aluminum diboride [P6/mmm, hexagonal], uniaxially strained by -1.2% along [11-20] / LDA / calculated band gap: 0.0 eV
cesium beryllium phosphide CsBe4P3 [P4/mmm, tetragonal] / r2SCAN / calculated band gap: 1.2 eV
NbTaCN [P6_3mc, hexagonal] / r2SCAN+SOC / calculated band gap: 0.0 eV
Hg3PbSe2Te2 [Cm, monoclinic] / PBEsol0 / volume: 31 Å³/atom
hafnium zirconium vanadium nitride Hf2Zr3VN6 [P-62m, hexagonal] / HSEsol / calculated band gap: 0.0 eV
cadmium zinc sulfide CdZn6S7 [R3m, rhombohedral], applied [11-20]–[0001] shear of +3.6% / PBE0 / calculated band gap: 3.4 eV
In3BPSb3 [R3m, rhombohedral] / PET-OMat-S (machine-learned potential) / shear modulus (Hill average): 21.39 GPa / Young's modulus (Hill average): 55.92 GPa / elastic constant C11: 72.37 GPa / elastic constant C12: 31.92 GPa / elastic constant C13: 32.60 GPa / elastic constant C33: 101.9 GPa
sodium scandium sulfide NaScS2 [R3m, rhombohedral] / PBEsol / calculated band gap: 1.6 eV
cesium potassium lithium selenide CsKLi2Se2 [P4mm, tetragonal] / LDA / volume: 25 Å³/atom
rutile HfO2 [P42/mnm], +2% biaxial strain in the (001) plane / HSE06 / calculated smallest direct gap: 5.470 eV [measured: unstrained HfO2 (monoclinic, P21/c): smallest direct gap = 5.61 eV (powder, 300 K, diffuse reflectance)]
SnSTe [P63mc], -1% uniaxial strain along [1-100] / PBEsol+D3(BJ) / density of states within about 0.2 eV of the Fermi level: 0.309 states/eV per atom
ZrPd2Au [I4/mmm] / r2SCAN+SOC / formation energy: -0.8 eV/atom
TaW3 [Immm] / PBEsol / volume: 16 Å³/atom
Li-Ga compound Li3Ga [Fm-3m, cubic], -2.4% (110) biaxial strain / r2SCAN (remark: without LO-TO splitting) / highest zone-center phonon: 421 cm-1
yttrium aluminum indium nitride Y3Al2InN6 [C2/m, monoclinic] / HSE06 / volume: 12 Å³/atom
Mg3HgS2Se2 [Pmm2, orthorhombic] / rSCAN / formation energy: -1.2 eV/atom
cobalt aluminum fluoride CoAlF6 [R-3, rhombohedral] / r2SCAN+SOC / density of states within about 0.2 eV of the Fermi level: 0.633 states/eV per atom / largest spin moment on one atom: 3.259 μB / largest orbital moment on one atom, in size: 0.194 μB
TlAsF4 [C2, monoclinic] / r2SCAN (remark: doubtful) / hole mass (harmonic mean over directions): 2.783 m_e
hafnium tin platinum sulfide HfSnPtS6 [P3m1, trigonal] / PBEsol / electron effective mass: 0.49 m_e
W-Mn-Ru compound W2MnRu [Fm-3m, cubic] / r2SCAN / lowest optical phonon at the zone centre (negative if imaginary): 110.1 cm⁻¹
AlSiP [R3m, rhombohedral], (11-20)-plane biaxial strain: +2.25%, cell clamped out of plane / PBEsol0 / calculated smallest direct gap: 3.139 eV
Hf2PtPd [Amm2] / PBEsol / density of states within about 0.2 eV of the Fermi level: 0.554 states/eV per atom / mean Fermi velocity: 3.595 10⁵ m/s / shear modulus (Hill average): 49.27 GPa / Young's modulus (Hill average): 135.3 GPa / Drude plasma energy (mean over directions): 3.768 eV / resistivity times mean free path, ρλ (mean over directions): 16.57 10⁻¹⁶ Ω m²
AlInBeTeSe3 [P1, triclinic] / r2SCAN / bulk modulus: 44 GPa
Mg2V2O7 [C2/m] / HSE06+BSE / binding energy of the lowest direct exciton: 1.615 eV / energy of the lowest bright exciton: 2.874 eV
Ba-Zn-Ga compound BaZnGa [P6_3/mmc, hexagonal], in the SrZnGa lattice / PBEsol / calculated band gap: 0.0 eV
Ti-Cu compound Ti3Cu2 [I4/mmm, tetragonal], under 4 GPa / PBEsol / volume: 14 Å³/atom
magnesium zinc oxide MgZnO2 [P-6m2, hexagonal], uniaxially strained by +2.4% along [1-100] / r2SCAN / mean lattice thermal conductivity at 300 K: 27.82 W/(m K) / lattice thermal conductivity across the c axis at 300 K: 24.12 W/(m K) / lattice thermal conductivity along the c axis at 300 K: 35.23 W/(m K) / mean lattice thermal conductivity at 300 K with a single isotope of each element: 28.85 W/(m K)
hafnium titanium tungsten nitride HfTi2WN4 [Pmm2, orthorhombic] / PBEsol / density of states within about 0.2 eV of the Fermi level: 0.408 states/eV per atom / shear modulus (Hill average): 179.3 GPa / Young's modulus (Hill average): 452.5 GPa / Poisson's ratio (Hill average): 0.262 / longitudinal speed of sound in a polycrystal: 7.197 km/s / transverse speed of sound in a polycrystal: 4.087 km/s
lithium barium zirconium sulfide Li2Ba2ZrS5 [C2/m, monoclinic], +0.5% (001) biaxial strain / DSH / calculated band gap: 2.5 eV
Si3Sn [I4/mmm, tetragonal] / PBEsol / volume: 18 Å³/atom
Hf4N2AsSb [P-6m2, hexagonal] / PBEsol / lowest optical phonon at the zone centre (negative if imaginary): 75.46 cm⁻¹ / resistivity from phonons at 300 K (in the basal plane): 30.09 μΩ cm / resistivity from phonons at 300 K (along c): 30.62 μΩ cm / electron-phonon coupling constant λ: 0.396 / electrons' mean free path at 300 K: 7.455 nm
ZnMgGeSe4 [I-4, tetragonal] / PBEsol / elastic constant C33: 51.95 GPa / elastic constant C44: 28.42 GPa / highest zone-centre vibration of the computed cell: 293.2 cm⁻¹ / Poisson's ratio (Hill average): 0.270 / longitudinal speed of sound in a polycrystal: 3.718 km/s / transverse speed of sound in a polycrystal: 2.086 km/s